1. monoclinic Cu2ZnSiSeS3 (Cm): DD-RSH-CAM with spin-orbit coupling calculated band gap 2.81 eV
2. monoclinic calcium pyrovanadate (C2/m): HSE06 calculated band gap 4.78 eV [measured: Ca2V2O7 (P-1): band gap 2.67 eV (powder, UV-visible absorption edge)]
3. MgZrO3 (R-3): evGW0 calculated band gap 7.34 eV
4. orthorhombic Ca5Ga2As6 (Pbam): HSE06 calculated band gap 0.71 eV